rhombohedral aluminium carbide | MACE-MPA-0+D3(BJ) (machine-learned potential) (remark: without LO-TO splitting) | highest Γ-point phonon frequency 798 cm⁻¹; vs measured: highest zone-centre phonon 864.4 cm⁻¹ (powder, Raman)
Al5PSb4 in R3m | PET-OMat-S (machine-learned potential) (remark: without LO-TO splitting) | highest Γ-point phonon frequency 410 cm⁻¹
V2Mn in I4/mmm, -1.5% biaxial strain in (110), no Poisson relaxation | GGA-PBEsol (remark: without LO-TO splitting) | highest Γ-point phonon frequency 377 cm⁻¹
WSSe in R3m, ε_biax = +1% in the (0001) plane | r²SCAN+D3(BJ) (remark: without LO-TO splitting) | highest Γ-point phonon frequency 420 cm⁻¹; vs measured: WSSe (Janus 2H-type monolayer, P3m1): highest zone-centre phonon 420 cm⁻¹ (monolayer, 298 K, Raman)